Calculated properties

monoclinic ordered Hf$_{0.25}$Zr$_{0.75}$Se$_2$ (#12) by DFT (PBEsol) → mean atomic volume 21.1 A^3/atom
CoFe (P21/m) by DFT (r2SCAN) (remark: doubtful: it includes the strain energy of another functional's geometry) → heat of formation -0.12 eV atom⁻¹
monoclinic SnMgGe$_2$N$_4$ (#8), under biaxial strain of +1.2% in the (001) plane by DFT (PBEsol) → a 9.037 Å, b-axis length 5.642 Å, lattice constant c 5.113 Å, mass per unit volume 5.275 g/cm^3, mean nearest-neighbour distance 1.914 Å, minimum first-shell distance around N 1.816 Å
IrS2 (P63/mmc) by PBE+D3(BJ) → near-Fermi-level density of states (DOS, window half-width ≈ 0.2 eV) 0.799 states/eV per atom, G$_H$ 25.46 GPa, Young's modulus (Voigt–Reuss–Hill average) 67.77 GPa, energy difference ΔE with respect to the Pnma phase 568.4 meV per atom
GaAlBi2 (P-4m2) by PET-OMAD-S (machine-learned potential) → mean atomic volume 31.9 A^3/atom
monoclinic ordered W$_{0.75}$Mo$_{0.25}$Se$_{1.25}$Te$_{0.75}$ (#6), [010], [001] shear strain component = +5.4% by PBE+D3(BJ) (remark: doubtful) → reciprocal of the direction-averaged inverse hole effective mass 1.185 m_0
rock-salt LiI, under biaxial strain of -3% in the (001) plane, other dimensions fixed by GW (G0W0 from PBE) → calculated band gap 5.84 eV [experimental value: unstrained LiI (Fm-3m): optical gap = 5.94 eV (lowest exciton peak)]
rhombohedral CdTiO$_3$ (#167) by DFT (PBEsol) → mass per unit volume 6.272 g/cm^3, mean nearest-neighbour distance 2.009 Å, a 5.347 Å, lattice constant c 13.36 Å, mean bond length between the Cd site and its 3 nearest neighbours 2.200 Å [experimental value: CdTiO3 (orthorhombic, Pnma): density = 6.5 g/cm³ (298 K)]
tetragonal ReMoO$_6$ (#123), under biaxial strain of -2% in the (001) plane by DFT (PBE) → near-Fermi-level density of states (DOS, window half-width ≈ 0.2 eV) 0.153 states/eV per atom, strain energy 22.75 meV per atom, average in-plane stress (tensile positive) -14.12 GPa
MoRu2Co (P-6m2) by DFT (PBE) → near-Fermi-level density of states (DOS, window half-width ≈ 0.2 eV) 1.084 states/eV per atom, spin polarisation in the vicinity of the Fermi level 0.36 %, maximum site-projected spin moment 1.373 μB
cubic V$_4$C$_3$N (#221) by GFN1-xTB (tight binding) (remark: without LO-TO splitting) → highest-frequency Γ mode without LO–TO splitting 503 cm⁻¹
tetragonal ordered Ba$_{0.5}$Sr$_{0.5}$PbO$_3$ (#123) by PBE+U → calculated band gap 0.00 eV
orthorhombic WS$_3$ (#74), under biaxial strain of +1% in the (010) plane by optB88-vdW → near-Fermi-level density of states (DOS, window half-width ≈ 0.2 eV) 0.571 states/eV per atom
hexagonal ReWS$_2$Se$_2$ (#187) by PBE+D3(BJ) → heat of formation -0.47 eV atom⁻¹
tetragonal Ba$_4$Zr$_3$SnO$_{12}$ (#123), under biaxial strain of +2% in the (001) plane, other dimensions fixed by vdW-DF-cx → calculated lowest direct bandgap 2.664 eV
NiSi2 (Fm-3m), -2.4% uniaxial strain along [001] by DFT (PBE) → minimum optical phonon frequency ω$_{min}$ at the Γ point (imaginary modes negative) 295.9 cm⁻¹